Calculated properties

| compound | symmetry | system | method | remark | result | experiment |
|---|---|---|---|---|---|---|
| hexagonal Y2TeSe | P6_3/mmc, #194 | - | HISS | - | electronic DOS in a window of about ±0.4 eV centered on the Fermi energy 0.283 states/eV per atom | - |
| tetragonal Nb4NiP | P4/mcc, #124 | neutral phosphorus-on-nickel antisite defect, supercell of 24 atoms | DFT (r2SCAN) | - | electronic DOS in a window of about ±0.4 eV centered on the Fermi energy 0.739 states/eV per atom | - |
| rhombohedral Pt3Te2Se | R32, #155 | - | mBEEF | - | electronic DOS in a window of about ±0.4 eV centered on the Fermi energy 0.528 states/eV per atom | - |
| RhCu5 | R32 | neutral Rh vacancy, 24-atom cell | DFT (PBEsol) | - | electronic DOS in a window of about ±0.4 eV centered on the Fermi energy 0.480 states/eV per atom | - |
| tetragonal TiPd2 | I4/mmm, #139 | antimony substitutional on palladium, 1-in-18 replacement | r2SCAN+SOC | - | electronic DOS in a window of about ±0.4 eV centered on the Fermi energy 0.496 states/eV per atom | - |
| cubic La6NiSn2 | Fm-3m, #225 | - | HISS | - | electronic DOS in a window of about ±0.4 eV centered on the Fermi energy 0.828 states/eV per atom | - |
| rhombohedral Hf2GaC | R3m, #160 | - | DFT (r2SCAN) | - | electronic DOS in a window of about ±0.4 eV centered on the Fermi energy 0.291 states/eV per atom | - |
| cubic Y4Ir7Ge6 | Im-3m, #229 | tin substitutional on germanium, Sn doping level: 16.7% | DFT (PBEsol) | - | electronic DOS in a window of about ±0.4 eV centered on the Fermi energy 0.370 states/eV per atom | - |
| rhombohedral V2Co3NiSi6 | R3m, #160 | neutral missing cobalt atom (site 3 of 3), supercell of 36 atoms | DFT (r2SCAN) | - | electronic DOS in a window of about ±0.4 eV centered on the Fermi energy 0.418 states/eV per atom | - |
| D03 Mn3Si | - | bismuth substitutional on silicon, Bi doping level: 12.5% | DFT (r2SCAN) | doubtful: the cells may be in different spin or electronic states, so their differences needn't come from the stated change | electronic DOS in a window of about ±0.4 eV centered on the Fermi energy 0.578 states/eV per atom; spin polarization near E_F 96.89 %; total spin magnetic moment of the cell 9 Bohr magnetons; largest atomic spin magnetic moment 3.299 Bohr magnetons | - |
| cubic CaAuBi | - | silver substitutional on calcium, 1-in-8 replacement | SOGGA | - | electronic DOS in a window of about ±0.4 eV centered on the Fermi energy 0.163 states/eV per atom | - |
| rhombohedral Sc4Pd2Al | R-3m, #166 | - | hybrid DFT (HSE06) | - | electronic DOS in a window of about ±0.4 eV centered on the Fermi energy 0.516 states/eV per atom | - |
| hexagonal MoNi7 | P-6m2, #187 | neutral missing nickel atom (site 1 of 3), supercell of 24 atoms | vdW-DF3-opt2 | - | electronic DOS in a window of about ±0.4 eV centered on the Fermi energy 1.375 states/eV per atom | - |
| cubic ZrRuCo4 | F-43m, #216 | - | DFT (PBEsol) | - | electronic DOS in a window of about ±0.4 eV centered on the Fermi energy 1.299 states/eV per atom; spin polarization near E_F -46.08 %; largest atomic spin magnetic moment 1.440 Bohr magnetons | - |
| rhombohedral ZnWF6 | R-3, #148 | iron substitutional on tungsten, 1-in-4 replacement | DFT (r2SCAN) | - | electronic DOS in a window of about ±0.4 eV centered on the Fermi energy 0.311 states/eV per atom; spin polarization near E_F 46.66 %; total spin magnetic moment of the cell 9.999 Bohr magnetons; largest atomic spin magnetic moment 4.199 Bohr magnetons | - |
| monoclinic Au3Sn2Sb2 | C2/m, #12 | palladium substitutional on gold (7-fold site), 1-in-12 replacement | DFT (r2SCAN) | - | electronic DOS in a window of about ±0.4 eV centered on the Fermi energy 0.406 states/eV per atom | - |
| hexagonal Ti4SiC2Sb | P-6m2, #187 | - | DFT (PBEsol) | - | electronic DOS in a window of about ±0.4 eV centered on the Fermi energy 0.506 states/eV per atom | - |
| rhombohedral TiBiAl2O6 | R3, #146 | hafnium substitutional on titanium, 1-in-4 replacement | DFT (PBEsol) | - | electronic DOS in a window of about ±0.4 eV centered on the Fermi energy 0.306 states/eV per atom; spin polarization near E_F 87.80 %; total spin magnetic moment of the cell 3.971 Bohr magnetons; largest atomic spin magnetic moment 0.877 Bohr magnetons | - |
| triclinic Fe2Pd5 | P-1, #2 | - | DFT (LDA) | - | electronic DOS in a window of about ±0.4 eV centered on the Fermi energy 0.845 states/eV per atom; spin polarization near E_F -56.82 %; largest atomic spin magnetic moment 3.134 Bohr magnetons | - |
| monoclinic SrMnGa2Ge | P2/m, #10 | silicon substitutional on gallium, 1-in-12 replacement | DFT (PBEsol) | - | electronic DOS in a window of about ±0.4 eV centered on the Fermi energy 0.500 states/eV per atom; spin polarization near E_F 11.42 %; total spin magnetic moment of the cell 1.606 Bohr magnetons; largest atomic spin magnetic moment 0.664 Bohr magnetons | - |
| Cu3Au-type Pt3Sn | - | zinc substitutional on platinum, 1-in-24 replacement | DFT (r2SCAN) | - | electronic DOS in a window of about ±0.4 eV centered on the Fermi energy 0.297 states/eV per atom | - |
| hexagonal NbAuAl | P6_3/mmc, #194 | - | DFT (PBEsol) | - | electronic DOS in a window of about ±0.4 eV centered on the Fermi energy 0.711 states/eV per atom | - |
| trigonal TaTi2C3 | P-3m1, #164 | nitrogen substitutional on carbon (next to 3 Ta and 3 Ti), 1-in-12 replacement | DFT (r2SCAN) | - | electronic DOS in a window of about ±0.4 eV centered on the Fermi energy 0.254 states/eV per atom | - |
| tetragonal MgY2AlN | P4/mmm, #123 | - | DFT (LDA) | - | electronic DOS in a window of about ±0.4 eV centered on the Fermi energy 0.272 states/eV per atom | - |
| trigonal Mg3Y3IrZn2 | P31m, #157 | - | DFT (r2SCAN) | - | electronic DOS in a window of about ±0.4 eV centered on the Fermi energy 0.901 states/eV per atom | - |
| tetragonal SnGe | P-4m2, #115 | arsenic substitutional on germanium (next to 2 Ge and 2 Sn), 1-in-16 replacement | DFT (r2SCAN) | - | electronic DOS in a window of about ±0.4 eV centered on the Fermi energy 0.130 states/eV per atom | - |
| orthorhombic Cu3Au5In | Imm2, #44 | - | DFT (LDA) | - | electronic DOS in a window of about ±0.4 eV centered on the Fermi energy 0.319 states/eV per atom | - |
| Fe2CoNi5 | Pbam | neutral Ni vacancy (site 3 of 3), 32-atom cell | DFT (r2SCAN) | - | electronic DOS in a window of about ±0.4 eV centered on the Fermi energy 0.581 states/eV per atom; spin polarization near E_F -52.99 %; total spin magnetic moment of the cell 44.24 Bohr magnetons; largest atomic spin magnetic moment 3.159 Bohr magnetons | - |
| tetragonal MnFePt2Ni12 | P4/mmm, #123 | silver substitutional on nickel (next to 2 Mn, 8 Ni and 2 Pt), 1-in-24 replacement | DFT (r2SCAN) | - | electronic DOS in a window of about ±0.4 eV centered on the Fermi energy 0.902 states/eV per atom; spin polarization near E_F -64.64 %; total spin magnetic moment of the cell 32.22 Bohr magnetons; largest atomic spin magnetic moment 3.772 Bohr magnetons | - |
| rhombohedral LaFeO3 | R-3c, #167 | - | r2SCAN+rVV10 | - | electronic DOS in a window of about ±0.4 eV centered on the Fermi energy 0.217 states/eV per atom; spin polarization near E_F -29.14 %; largest atomic spin magnetic moment 3.985 Bohr magnetons | LaFeO3 (Pnma): ordered moment = 3.77 μB (powder, for Fe, time-of-flight neutron diffraction) |
| orthorhombic Mo12PtGe3 | Pmmm, #47 | neutral missing molybdenum atom (site 3 of 5), supercell of 32 atoms | mTASK | - | electronic DOS in a window of about ±0.4 eV centered on the Fermi energy 0.593 states/eV per atom | - |
| michenerite (PdBiTe) | - | - | vdW-DF3-opt1 | - | electronic DOS in a window of about ±0.4 eV centered on the Fermi energy 0.442 states/eV per atom | - |